Simulation summary

At the M05 level, Mg2PbS3 in P-3m1 ((0001) in-plane biaxial strain of +2%, no out-of-plane cell relaxation) shows a calculated E_gap of 2.71 eV.
According to HSE06, Ir4P4Te3S in R3 (under biaxial strain of +3% in the (0001) plane) has a calculated E_gap of 1.49 eV.
According to HSE06, MgAg2SiS4 in I-42m (4 GPa) has a calculated E_gap of 2.86 eV.
At the PBEsol+DMFT level, CaRhZn in Imma shows a calculated E_gap of 0.00 eV.
According to B3PW91, In3Ga2AlP6 in Pmm2 has a calculated E_gap of 2.40 eV.
At the HISS level, Ca4SiGeO8 in F222 shows a calculated E_gap of 6.64 eV.
According to PBEsol, Na2TiTeO6 in Fm-3m has a calculated E_gap of 1.73 eV.
According to WC, cubic perovskite YAlO3 has a calculated E_gap of 2.82 eV.
At the HSE06 level, Sr2TaNbF14 in Pm (under biaxial strain of +1.5% in the (001) plane) shows a calculated E_gap of 6.94 eV.
At the QSGW level, ZnPbF6 in R-3 (+3% uniaxial strain along [1-100]) shows a calculated E_gap of 7.66 eV.
In the lab, unstrained AlPt (cubic chiral B20 (FeSi type), P213) shows a band gap of 0 eV (metallic, no gap). At the optB88-vdW level, AlPt in Pm-3m (constrained to the ScPt lattice) shows a calculated E_gap of 0.00 eV.
At the rVV10 level, SnPb3F4Br4 in Cm (-1.6% axial strain in the [010] direction) shows a calculated E_gap of 2.41 eV.
At the vdW-DF3-opt1 level, Pb4Ge3Sn in R3m shows a calculated E_gap of 0.00 eV.
According to HSE06, Mg2CdNd in Fm-3m has a calculated E_gap of 0.00 eV.
When HfNCl (β, R-3m) is measured, the band gap is 3.5 eV (indirect, approximate). At the vdW-DF3-opt1 level, FeOCl-type HfNCl shows a calculated E_gap of 2.15 eV.
At the MVS level, RuNi2Si3 in P4/mmm shows a calculated E_gap of 0.00 eV.
At the HSE06 level, OsGaAl in I4mm shows a calculated E_gap of 0.78 eV.
According to WC, VRu3 in Pm-3m has a calculated E_gap of 0.00 eV.
According to HISS, BaGa2Te4 in P4/nbm has a calculated E_gap of 1.53 eV.
At the HSE06 level, CsInI2 in C2/c shows a calculated E_gap of 2.98 eV.
At the AM05 level, BaCuGe3 in I4mm shows a calculated E_gap of 0.00 eV.
According to HSE06, MgCdO2 in R-3m has a calculated E_gap of 2.87 eV.
At the PBEsol level, Mo2RhAl in P4/mmm shows a calculated E_gap of 0.00 eV.
At the DSH level, GaSCl in R3m shows a calculated E_gap of 4.98 eV.
At the HSEsol+SOC level, Cu2ZnSnSe3Te in Cm (under biaxial strain of +1.2% in the (001) plane) (remark: doubtful) shows a calculated E_gap of 0.29 eV.
At the SG4 level, TiW5 in P-3m1 shows a calculated E_gap of 0.00 eV.
According to HSE06, ZrVC2 in P63/mmc has a calculated E_gap of 0.00 eV.
According to HSE06, KAcTe2 in P63/mmc has a calculated E_gap of 2.51 eV.
At the HSE06 level, HfTiNb2Ge2 in I4mm shows a calculated E_gap of 0.00 eV.
According to GW (G0W0 from HSE06), MgCd2WO6 in R3 (shear strain of +4.5% between the [0001] and [11-20] directions) has a calculated E_gap of 4.21 eV.
According to HSEsol+SOC, Ca2AuCu3 in Cm (constrained to the Ca2AuZn3 lattice) has a calculated E_gap of 0.00 eV.
At the HSE06 level, SnSiGe2 in P-4m2 ((001) in-plane biaxial strain of -2.25%, no out-of-plane cell relaxation) shows a calculated E_gap of 0.69 eV.